Computed values

1. VCl$_{4}$ (P2$_{1}$/c): rev-vdW-DF2 (remark: not checked against measurements; open d shells are described poorly without a U) E$_{f}$ -1.3 eV atom⁻¹
2. ZrB$_{12}$ (Fm$\bar{3}$m): r²SCAN+rVV10//rev-vdW-DF2 (remark: not checked against measurements) E$_{f}$ -0.2 eV atom⁻¹
3. RuP$_{3}$ (P$\bar{1}$): optB88-vdW//rev-vdW-DF2 (remark: not checked against measurements) E$_{f}$ (from solid Ru and black phosphorus) -0.5 eV atom⁻¹
4. tetragonal WSi$_{2}$ (I4/mmm): optB88-vdW//rev-vdW-DF2 E$_{f}$ -0.2 eV atom⁻¹; vs experiment: formation enthalpy -91.8 kJ/mol
5. tetragonal MoB: RPBE//rev-vdW-DF2 (remark: not checked against measurements) E$_{f}$ -0.5 eV atom⁻¹; vs experiment: formation enthalpy -103.9 kJ/mol (powder, 298 K)
6. cementite-type Co$_{3}$C: r²SCAN+rVV10//rev-vdW-DF2 (remark: not checked against measurements) E$_{f}$ 0.2 eV atom⁻¹; vs experiment: formation enthalpy 3.95 kcal/mol (298 K)
7. C40 NbSi$_{2}$: rev-vdW-DF2 E$_{f}$ -0.5 eV atom⁻¹; vs experiment: formation enthalpy -138.1 kJ/mol (hexagonal, 298 K)
8. cubic NiP2 (Pa-3): rev-vdW-DF2 (remark: not checked against measurements) E$_{f}$ (from solid Ni and black phosphorus) -0.4 eV atom⁻¹
9. rhombohedral B$_{4}$C: rev-vdW-DF2 (remark: not checked against measurements) E$_{f}$ 0.0 eV atom⁻¹; vs experiment: formation enthalpy -71 kJ/mol (298 K)
10. W$_{2}$N (R$\bar{3}$m): optB88-vdW//rev-vdW-DF2 (remark: not checked against measurements) E$_{f}$ -0.3 eV atom⁻¹; vs experiment: W2N (Fm-3m): formation enthalpy -71 kJ/mol (298 K)
11. CrB-type NbB (Cmcm): rev-vdW-DF2 (remark: not checked against measurements) E$_{f}$ -0.8 eV atom⁻¹
12. TaC (Fm$\bar{3}$m): RPBE on r²SCAN geometries E$_{f}$ (against diamond) -0.7 eV atom⁻¹